DFT results

Ru3SiGe4 (space group P3m1), biaxially strained by -0.75% in the (0001) plane by r2SCAN meta-GGA → atomic volume 17.5 Å³ per atom
Sc4InBN6 (space group P3m1) by MACE-MPA-0 (machine-learned potential) (remark: without LO-TO splitting) → highest phonon wavenumber at q = 0 (without LO–TO splitting) 1077 cm⁻¹
ilmenite-type SnMnO3 by SCAN (remark: not the ground state) → net spin moment 1.00 μ_B/atom
TiSn2S3Se3, 2D sheet by WC (remark: doubtful) → workfunction 5.97 eV
NbReS2Se2 (space group P-6m2), 6 GPa by PBE+D3(BJ) → cell parameter a 3.235 angstrom, c-axis length 11.50 angstrom, mass per unit volume 7.987 g/cc, average nearest-neighbor distance 2.467 angstrom, mean distance between the niobium site and the 6 closest atoms 2.548 angstrom
Mg2Pt (space group P6_222) by PW91 → calculated E_gap 0.00 eV
ordered Sc0.8In0.2N (space group R-3m), biaxially strained by +0.8% in the (0001) plane by PET-MAD-S 1.6+D3(BJ) (machine-learned potential) → atomic volume 11.5 Å³ per atom
CdZn3S2Te2 (space group Cmm2) by HSE06@PBE → calculated E_gap 1.50 eV
alpha-alane, -2.4% biaxial (0001) strain at constant perpendicular cell length by r2SCAN meta-GGA → electron effective mass 0.34 mₑ
ordered SiAs0.5P0.5, 2D sheet, biaxial strain ε_∥ = -2% by DFT (PBE) → conduction band minimum below the vacuum level 3.72 eV
MgCdIn4S8 (space group F-43m) by PET-OMAD-S (machine-learned potential) → formation energy from the elements -0.75 eV atom⁻¹
cubic HfO2 (space group Fm-3m), at 4 GPa by SevenNet-0 (machine-learned potential) → atomic volume 10.7 Å³ per atom [expt.: HfO2 (Fm-3m) at ambient pressure: volume = 11.15 Å³/atom (diffraction)]
ScSbSeTe2, 2D sheet, +1% uniaxial strain along the shortest lattice vector, other dimensions fixed by DFT (PBE) → E(ε) − E(0) 0.536 meV per atom, uniaxial stress as force per unit width (positive for tension) 0.624 N/m
tetragonal BaTiO3 (space group P4mm) by DFT (PBEsol) → calculated E_gap 1.76 eV [expt.: band gap = 3.3 eV (perovskite, approximate)]
Janus SnSSe (space group P3m1), at 1 GPa by PBE+D3(BJ) → lowest zone-centre optic mode frequency (negative when imaginary) 147.2 cm⁻¹
tungsten mononitride (WN) (space group P6_3mc) by PET-MAD-S 1.6 (machine-learned potential) → G_VRH 81.76 GPa, Hill Young's modulus E_H 222.1 GPa, single-crystal elastic constant C11 342.2 GPa, single-crystal elastic constant C12 130.2 GPa, single-crystal elastic constant C13 260.9 GPa, single-crystal elastic constant C33 609.6 GPa [expt.: WN (phase not stated): Young's modulus = 390 GPa (single crystal)]
Na5LiS6 (space group Amm2) by WC (remark: doubtful: it includes the strain energy of another functional's geometry) → formation energy from the elements -0.86 eV atom⁻¹
KBiS2 (space group R-3m), P2/m order with 50% unlike pairs by DFT (PBEsol) → atomic volume 26.6 Å³ per atom [expt.: KBiS2 (R-3m): volume = 27.18 Å³/atom (293 K, diffraction)]
ordered Cd0.8Hg0.2S (space group Imm2) by DFT (PBEsol) (remark: doubtful) → static dielectric constant ε_0 11.9
AlGa3PAs3 (space group Pm) by DFT (PBEsol) → atomic volume 22.1 Å³ per atom
NaScSi2O6 pyroxene by DFT (PBEsol) → formation energy from the elements -2.93 eV atom⁻¹
ordered Hf0.25Ti0.75N (space group C2/m), biaxially strained by -2.4% in the (100) plane by GFN1-xTB (tight binding) → atomic volume 9.2 Å³ per atom
Ti4AlN3 (space group P63/mmc), +1.5% uniaxial strain along [0001] by GFN1-xTB (tight binding) → E(ε) − E(0) 1.521 meV per atom, σ (uniaxial, tension positive) 3.159 GPa
HfWO5 (space group C2), biaxially strained by +2.4% in the (100) plane by SCAN (remark: doubtful) → directional harmonic mean hole mass ⟨1/m_h*⟩⁻¹ 3.221 mₑ
Sn2SrCaNb4O12 (space group I4/mmm) by DFT-LDA → mass per unit volume 6.071 g/cc, average nearest-neighbor distance 2.124 angstrom, cell parameter a 5.649 angstrom, c-axis length 15.92 angstrom, mean distance between the niobium site and the 6 closest atoms 1.996 angstrom
B6AlSb7 (space group Cm), -1.2% uniaxial deformation along [100] by PET-OMAD-S+D3(BJ) (machine-learned potential) → atomic volume 18.5 Å³ per atom
tetragonal germania by DFT (PBE) → G_VRH 122.2 GPa, Hill Young's modulus E_H 305.0 GPa, single-crystal elastic constant C11 257.3 GPa, single-crystal elastic constant C12 141.9 GPa, single-crystal elastic constant C13 150.0 GPa [expt.: shear modulus = 150 GPa (tetragonal, isotropic average), Young's modulus = 378 GPa (tetragonal), C11 = 337.2 GPa (single crystal, ultrasonics), C12 = 188.2 GPa (single crystal, ultrasonics), C13 = 187.4 GPa (single crystal, ultrasonics)]
CdCoF4 (space group Cmmm) by PBE+U → largest on-site spin moment 2.717 Bohr magnetons
NiIn2Bi2 (space group I4mm) by PBE+D3(BJ) → average DOS within approximately ±0.2 eV of the Fermi level 0.548 states/eV per atom
ScZn2 (space group I4/mmm) by PET-OMAD-S (machine-learned potential) → single-crystal elastic constant C44 61.30 GPa, polycrystalline Poisson's ratio ν (Hill average) 0.268, polycrystalline longitudinal sound velocity 4.810 km/s, S-wave velocity of the polycrystalline material 2.709 km/s, Debye temperature from elastic wave velocities 352.7 K
Y3Sc4GaN8 (space group Pmmm), +2% uniaxial deformation along [100] by DFT (PBEsol) → atomic volume 12.4 Å³ per atom
B2NP (space group C2/m) by PBE+D3(BJ) → calculated E_gap 0.35 eV